* L12 Pt3Al: PET-OMat-S (machine-learned potential) E_form -0.70 eV per atom; vs experiment: Pt3Al (P4/mbm): formation enthalpy = -280 kJ/mol (quoted from the de Boer 1988 and Pretorius 1991 compilations)
* HgCd2S2Te [Imm2], under biaxial strain of +3% in the (010) plane: hybrid DFT (HSE06) d_max from Hg to its first coordination shell 2.825 Å, (010) out-of-plane strain -2.546 %
* Zn2Ag2Sr3P4 [P-3m1]: DFT-PBEsol (remark: without LO-TO splitting) highest-frequency Γ mode without LO–TO splitting 289 1/cm
* Na2PdH6 [Fm-3m], +1% uniaxial strain along [001]: MS0 theoretical lowest direct bandgap 4.316 eV
* Ga3AlAg4Sc4 [Imm2]: DFT (r2SCAN) average volume per atom 18.5 Å³/atom
* Ga2Cu2SSe3 [C2]: hybrid DFT (HSE06) average volume per atom 21.3 Å³/atom
* LuCuOS [R-3m]: optB88-vdW (remark: doubtful: it includes the strain energy of another functional's geometry) E_form -2.21 eV per atom
* MgPb3O4 [P-43m]: AM05 orientationally averaged effective hole mass (harmonic average) 1.021 m_0
* BaAl2O4 [P6322], +3.6% shear strain between [1-100] and [0001]: DFT-PBEsol static k value 12.5
* lithium niobite (NbLiO2), +2% axial strain in the [11-20] direction: DFT-PBEsol energy relative to the unstrained structure 4.379 meV/atom, uniaxial stress (tension positive) 7.736 GPa
* HgMn3S2Te2 [P3m1]: LAK (remark: not the ground state) max. atomic spin moment ms 4.503 μ_B
* CoTaO3 [R-3], on the lattice of CoVO3: DFT-PBEsol (remark: without LO-TO splitting) highest-frequency Γ mode without LO–TO splitting 689 1/cm
* ZrMoZn4 [F-43m]: HSEsol average DOS within approximately ±0.2 eV of the Fermi level 0.305 states/eV per atom
* Ba2GeI6 [R-3m]: HSE06+D3(BJ) bulk modulus B0 14 GPa
* Ga3NPAs [P3m1], at 10 GPa: DFT-PBEsol (remark: doubtful) c-axis unscreened plasma energy 1.238 eV, ρ0 × λ (∥ c) 146.2 10⁻¹⁶ Ω m²
* AuInPd2 [Pmm2]: DFT (LDA) E_form -0.31 eV per atom
* Ge3Si [P-4m2]: r2SCAN-L average volume per atom 22.1 Å³/atom
* TaLaO4 [Cmc2_1], (010) in-plane biaxial strain of -3.6%, no out-of-plane cell relaxation: DFT (r2SCAN) static k value 33.3; vs experiment: unstrained TaLaO4 (monoclinic P21/c): static permittivity = 21.2 (ceramic, 300 K, infrared reflectivity fit)
* SnAuAg [F-43m]: DFT (r2SCAN) cell parameter a 6.448 Å, mass density 10.49 g/cm³, mean NN distance 2.792 Å, closest interatomic contact involving gold 2.792 Å
* CoAs2 [P2_1/c], -0.5% axial strain in the [010] direction: hybrid DFT (HSE06) theoretical lowest direct bandgap 0.385 eV; vs experiment: unstrained CoAs2 (P21/c): band gap = 0.35 eV (thermal gap, approximate)
* NiAs-type TiSe [P63/mmc], +1% biaxial strain in the (11-20) plane: r2SCAN+rVV10 (remark: doubtful) average Fermi velocity 2.430 10⁵ m/s
* Hf2Cu2Si2AsP [P4mm]: hybrid DFT (HSE06) E_form -0.69 eV per atom
* AlCuNiTa [F-43m]: DFT (r2SCAN) mass density 10.21 g/cm³, mean NN distance 2.594 Å, cell parameter a 5.990 Å, average nearest-neighbor distance at the 8-coordinate Ta site 2.594 Å
* Ca2Au3Ga [Pmm2]: DFT (r2SCAN) mass density 9.225 g/cm³, mean NN distance 2.776 Å, cell parameter a 3.644 Å, unit-cell parameter b 4.571 Å, lattice constant c 8.006 Å, average nearest-neighbor distance at the 12-coordinate Ca site 3.224 Å
* AlMn [Pm-3m], under biaxial strain of -0.8% in the (110) plane: DFT (LDA) (remark: doubtful) energy relative to the unstrained structure 1.653 meV/atom
* CoLuPO [P4/nmm]: LDA (VWN) net spin moment 0.08 μB per atom
* Cd2SnGeP4 [I-4], +1.2% biaxial strain in the (100) plane: DFT-PBEsol energy relative to the unstrained structure 1.918 meV/atom, mean in-plane stress (negative in compression) 1.075 GPa
* BaTa2O6 [P-31m]: PET-OMat-S (machine-learned potential) C44 26.88 GPa, Voigt-Reuss-Hill Poisson ratio ν_VRH 0.322, polycrystalline longitudinal elastic wave velocity vl 4.466 km s⁻¹, transverse sound velocity vt of the polycrystalline aggregate 2.289 km s⁻¹, Debye temperature from elastic constants 302.1 K
* Lu4S2TeSeH4 [C2/m]: PET-OMAD-S (machine-learned potential) Hill shear modulus 49.02 GPa, Young's modulus (Voigt–Reuss–Hill average) 122.9 GPa, Voigt-Reuss-Hill Poisson ratio ν_VRH 0.253, polycrystalline longitudinal elastic wave velocity vl 4.066 km s⁻¹, transverse sound velocity vt of the polycrystalline aggregate 2.336 km s⁻¹, Debye temperature from elastic constants 313.1 K
* Li2SrI4 [C2/m]: LC-ωPBE average volume per atom 39.0 Å³/atom
* Pd3Mn [R-3m]: hybrid DFT (HSE06) average DOS within approximately ±0.4 eV of the Fermi level 0.523 states/eV per atom, spin polarization near the Fermi level -46.75 %, max. atomic spin moment ms 4.470 μ_B; vs experiment: Pd3Mn (tetragonal, I4/mmm): ordered moment = 4.1 μB (for Mn, 77 K)
* CdZnIn4O8 [R3m], +1.6% biaxial strain in the (0001) plane, other dimensions held: hybrid DFT (HSE06) theoretical bandgap energy 1.98 eV